Calculated properties

At the HSE06+D3 level, C14H4S12 (P-1) shows a unit-cell parameter a of 6.332 angstrom, a cell parameter along the b axis of 6.522 angstrom, a unit-cell parameter c of 12.27 angstrom, a density of 1.906 g/cc, an average distance from each atom to its closest neighbor of 1.432 angstrom and a shortest C nearest-neighbour distance of 1.083 angstrom.
Experiment gives COS (F0_2, R3m) at ambient pressure a = 6.21, c = 5.87 Å (below 135 K). According to HSE06+D3, rhombohedral COS (R3m) (at 2 GPa) has a unit-cell parameter a of 5.821 angstrom, a unit-cell parameter c of 5.661 angstrom, a density of 1.801 g/cc, an average distance from each atom to its closest neighbor of 1.289 angstrom, a shortest O nearest-neighbour distance of 1.161 angstrom and a longest O–X distance (X = first-shell neighbor) of 1.161 angstrom.
According to DFT-r2SCAN, orthorhombic GeAs₂S₂Te₂ (Pmm2) (at 0.5 GPa) has a unit-cell parameter a of 5.517 angstrom, a cell parameter along the b axis of 5.637 angstrom, a unit-cell parameter c of 11.37 angstrom, a density of 5.088 g/cc, an average distance from each atom to its closest neighbor of 2.449 angstrom and an average distance from the As site to its first coordination shell of 2.797 angstrom.
As measured, LiYbS2 (R-3m) has a = 3.808 Å (tabulated as the in-plane octahedron edge). At the DFT-PBEsol level, rhombohedral LiYbS₂ (R3̄m) shows a unit-cell parameter a of 3.792 angstrom, a unit-cell parameter c of 18.16 angstrom, a density of 5.380 g/cc and an average distance from each atom to its closest neighbor of 2.660 angstrom.
At the DFT-HSE06 level, triclinic Mo₂RuTe₄ (P1̄) shows a unit-cell parameter a of 7.055 angstrom, a cell parameter along the b axis of 7.063 angstrom, a unit-cell parameter c of 7.200 angstrom, a density of 7.493 g/cc and an average distance from each atom to its closest neighbor of 2.645 angstrom.
According to DFT-r2SCAN, Hg3Zn4Te7 (R3m) (-4.5% biaxial strain in the (0001) plane) has a unit-cell parameter a of 4.257 angstrom, a unit-cell parameter c of 79.26 angstrom, a density of 7.035 g/cc, an average distance from each atom to its closest neighbor of 2.667 angstrom, a shortest Te nearest-neighbour distance of 2.622 angstrom and a longest Te–X distance (X = first-shell neighbor) of 2.782 angstrom.
At the DFT-HSE06 level, tetragonal Rb₂TiBrCl₅ (I4mm) (+0.75% uniaxial strain along [110]) shows a unit-cell parameter a of 7.255 angstrom, a unit-cell parameter c of 10.24 angstrom, a density of 2.933 g/cc, an average distance from each atom to its closest neighbor of 2.642 angstrom, a shortest Ti nearest-neighbour distance of 2.331 angstrom and a longest Ti–X distance (X = first-shell neighbor) of 2.531 angstrom.
Experiment gives C28H12F4N4O2S2 (P-1) a = 7.971, b = 11.72, c = 7.066 Å (single crystal, 298 K, single-crystal X-ray diffraction, on the paper's own axes). According to HSE06+D3, C28H12F4N4O2S2 (P-1) (at 2 GPa) has a unit-cell parameter a of 6.679 angstrom, a cell parameter along the b axis of 7.658 angstrom, a unit-cell parameter c of 11.33 angstrom, a density of 1.822 g/cc, an average distance from each atom to its closest neighbor of 1.234 angstrom and a shortest F nearest-neighbour distance of 1.325 angstrom.
At the DFT-r2SCAN level, monoclinic CrRu₂Ir₆ (C2/m) shows a unit-cell parameter a of 14.05 angstrom, a cell parameter along the b axis of 2.707 angstrom, a unit-cell parameter c of 6.717 angstrom, a density of 18.84 g/cc, an average distance from each atom to its closest neighbor of 2.633 angstrom and a β (conventional cell) of 103.8 °.
According to DFT-r2SCAN, tetragonal SrZnBiF (P4/nmm) (+0.5% biaxial strain in the (001) plane) has a unit-cell parameter a of 4.390 angstrom, a unit-cell parameter c of 9.492 angstrom, a density of 6.915 g/cc, an average distance from each atom to its closest neighbor of 2.670 angstrom, a shortest Sr nearest-neighbour distance of 2.534 angstrom and a longest Sr–X distance (X = first-shell neighbor) of 2.534 angstrom.
Measurements on PbTiO3 (I4/m) find a = 12.385, c = 3.82 Å (293 K, synchrotron powder diffraction). Measurements on PbTiO3 (macedonite, tetragonal, P4mm) find a density of 7.82 g/cm³ (natural mineral). At the DFT-r2SCAN level, pre-perovskite PbTiO₃ (I4/m) shows a unit-cell parameter a of 12.47 angstrom, a unit-cell parameter c of 3.790 angstrom, a density of 6.834 g/cc, an average distance from each atom to its closest neighbor of 1.918 angstrom, a shortest Pb nearest-neighbour distance of 2.234 angstrom and a longest Pb–X distance (X = first-shell neighbor) of 2.589 angstrom.
According to DFT-r2SCAN, trigonal HfMn₃Ga₈ (P3m1) (at 3 GPa) has a unit-cell parameter a of 5.154 angstrom, a unit-cell parameter c of 8.173 angstrom, a density of 7.958 g/cc, an average distance from each atom to its closest neighbor of 2.634 angstrom, a shortest Mn nearest-neighbour distance of 2.905 angstrom and a longest Mn–X distance (X = first-shell neighbor) of 3.190 angstrom.
At the r2SCAN+D3(BJ) level, C11H7N (P21) (+0.75% biaxial strain in the (001) plane) shows a unit-cell parameter a of 3.881 angstrom, a cell parameter along the b axis of 13.61 angstrom, a unit-cell parameter c of 7.257 angstrom, a density of 1.347 g/cc, an average distance from each atom to its closest neighbor of 1.141 angstrom and a shortest H nearest-neighbour distance of 1.082 angstrom.
At the DFT-PBEsol level, triclinic CuFeCl₃Br (P1) shows a unit-cell parameter a of 5.479 angstrom, a cell parameter along the b axis of 5.549 angstrom, a unit-cell parameter c of 6.360 angstrom, a density of 3.276 g/cc and an average distance from each atom to its closest neighbor of 2.233 angstrom.
When unstrained MoGe2 (β, I4/mmm) is measured, a = 3.313, c = 8.195 Å (X-ray diffraction). When unstrained MoGe2 (β, MoSi2 type, I4/mmm) is measured, the density is 8.91 g/cm³ (calculated from X-ray cell). At the DFT-r2SCAN level, tetragonal MoGe₂ (-0.8% uniaxial strain along [110]) shows a unit-cell parameter a of 3.308 angstrom, a unit-cell parameter c of 8.206 angstrom, a density of 8.923 g/cc, an average distance from each atom to its closest neighbor of 2.663 angstrom, a shortest Mo nearest-neighbour distance of 2.680 angstrom and a longest Mo–X distance (X = first-shell neighbor) of 2.776 angstrom.
According to rev-vdW-DF2, Mo4S3SeTe4 (P3m1) (-1.5% biaxial strain in the (0001) plane) has a unit-cell parameter a of 3.308 angstrom, a unit-cell parameter c of 26.76 angstrom, a density of 6.999 g/cc, an average distance from each atom to its closest neighbor of 2.579 angstrom, a shortest Mo nearest-neighbour distance of 2.435 angstrom and a longest Mo–X distance (X = first-shell neighbor) of 2.702 angstrom.
According to DFT-r2SCAN, tetragonal V₄WRu (P4/mmm) has a unit-cell parameter a of 3.004 angstrom, a unit-cell parameter c of 9.083 angstrom, a density of 9.903 g/cc and an average distance from each atom to its closest neighbor of 2.600 angstrom.
At the r2SCAN+rVV10 level, monoclinic ordered Mo₀.₇₅W₀.₂₅O₃ (Cm) (+3% biaxial strain in the (001) plane) shows a unit-cell parameter a of 7.963 angstrom, a cell parameter along the b axis of 7.628 angstrom, a unit-cell parameter c of 6.985 angstrom, a density of 5.493 g/cc, an average distance from each atom to its closest neighbor of 1.774 angstrom and a shortest Mo nearest-neighbour distance of 1.674 angstrom.
According to r2SCAN+rVV10, rhombohedral Ge₃Bi₂S₆ (R3m) (at 0.5 GPa) has a unit-cell parameter a of 3.798 angstrom, a unit-cell parameter c of 59.51 angstrom, a density of 5.549 g/cc, an average distance from each atom to its closest neighbor of 2.615 angstrom and an average distance from the S site to its first coordination shell of 2.769 angstrom.
According to r2SCAN+D3(BJ), orthorhombic C₁₀H₆As₄O₄ (Fmmm) (+2.4% biaxial strain in the (001) plane) has a unit-cell parameter a of 6.641 angstrom, a cell parameter along the b axis of 12.16 angstrom, a unit-cell parameter c of 18.09 angstrom, a density of 2.228 g/cc, an average distance from each atom to its closest neighbor of 1.272 angstrom and a shortest H nearest-neighbour distance of 0.974 angstrom.
According to DFT-PBEsol, tetragonal MnFeGe₂ (P4/mmm) (P4/mmm order with 33% unlike pairs) has a unit-cell parameter a of 4.059 angstrom, a unit-cell parameter c of 2.876 angstrom, a density of 8.973 g/cc and an average distance from each atom to its closest neighbor of 2.485 angstrom.
According to DFT-r2SCAN, orthorhombic W₂MoCo₃ (Pmm2) has a unit-cell parameter a of 2.671 angstrom, a cell parameter along the b axis of 3.537 angstrom, a unit-cell parameter c of 8.239 angstrom, a density of 13.66 g/cc, an average distance from each atom to its closest neighbor of 2.545 angstrom and a shortest Mo nearest-neighbour distance of 2.602 angstrom.
At the DFT-r2SCAN level, TaNbC2 (P-6m2) (at 5 GPa) shows a unit-cell parameter a of 3.088 angstrom, a unit-cell parameter c of 5.329 angstrom, a density of 11.24 g/cc, an average distance from each atom to its closest neighbor of 2.224 angstrom, a shortest Nb nearest-neighbour distance of 2.229 angstrom and a longest Nb–X distance (X = first-shell neighbor) of 2.229 angstrom.
According to DFT-r2SCAN, rhombohedral Nb₂Fe₃Co (R3̄m) has a unit-cell parameter a of 4.888 angstrom, a unit-cell parameter c of 11.83 angstrom, a density of 8.390 g/cc and an average distance from each atom to its closest neighbor of 2.562 angstrom.
In experiments on unstrained PbTi3O7 (monoclinic, P21/m), the density is 5790 kg/m³. According to DFT-r2SCAN, monoclinic PbTi₃O₇ (P2₁/m) (+3% uniaxial strain along [010]) has a unit-cell parameter a of 6.546 angstrom, a cell parameter along the b axis of 3.928 angstrom, a unit-cell parameter c of 10.64 angstrom, a density of 5.667 g/cc, an average distance from each atom to its closest neighbor of 1.924 angstrom and a shortest Ti nearest-neighbour distance of 1.771 angstrom.
As measured, Y2Si2O7 (P21/m) has a = 5.036, b = 8.065, c = 7.327 Å (single crystal, single-crystal X-ray diffraction, on the paper's own axes). As measured, Y2Si2O7 (phase not stated) has a density of 4.06 g/cm³. At the DFT-r2SCAN level, y-Y₂Si₂O₇ shows a unit-cell parameter a of 5.042 angstrom, a cell parameter along the b axis of 8.073 angstrom, a unit-cell parameter c of 7.343 angstrom, a density of 4.063 g/cc, an average distance from each atom to its closest neighbor of 1.726 angstrom and a β (conventional cell) of 108.9 °.
Measurements on CB4Cl6O (R3m) find a = 11.15, c = 7.586 Å (292 K, diffraction). At the HSE06+D3 level, rhombohedral CB₄Cl₆O (R3m) shows a unit-cell parameter a of 11.22 angstrom, a unit-cell parameter c of 7.609 angstrom, a density of 1.705 g/cc, an average distance from each atom to its closest neighbor of 1.613 angstrom, a shortest B nearest-neighbour distance of 1.503 angstrom and a longest B–X distance (X = first-shell neighbor) of 1.749 angstrom.
At the DFT-r2SCAN level, BaSrPCl (R3m) shows a unit-cell parameter a of 4.539 angstrom, a unit-cell parameter c of 22.04 angstrom, a density of 3.692 g/cc and an average distance from each atom to its closest neighbor of 3.116 angstrom.
At the DFT-r2SCAN level, Sc4O (Cmce) shows a unit-cell parameter a of 6.489 angstrom, a cell parameter along the b axis of 11.54 angstrom, a unit-cell parameter c of 5.214 angstrom, a density of 3.332 g/cc and an average distance from each atom to its closest neighbor of 2.241 angstrom.
At the DFT-PBEsol level, MnFe2Co4Pt2 (P3m1) (+1% biaxial strain in the (0001) plane) shows a unit-cell parameter a of 2.643 angstrom, a unit-cell parameter c of 18.18 angstrom, a density of 11.97 g/cc, an average distance from each atom to its closest neighbor of 2.472 angstrom, a shortest Fe nearest-neighbour distance of 2.415 angstrom and a longest Fe–X distance (X = first-shell neighbor) of 2.652 angstrom.
At the r2SCAN+D3(BJ) level, monoclinic C₂H₁₂Ga₂N₂ (P2₁/c) shows a unit-cell parameter a of 4.944 angstrom, a cell parameter along the b axis of 7.105 angstrom, a unit-cell parameter c of 10.72 angstrom, a density of 2.002 g/cc, an average distance from each atom to its closest neighbor of 1.227 angstrom and a β (conventional cell) of 116.3 °.
At the DFT-r2SCAN level, ScPtCuAl (F-43m) shows a unit-cell parameter a of 6.265 angstrom, a density of 8.928 g/cc and an average distance from each atom to its closest neighbor of 2.713 angstrom.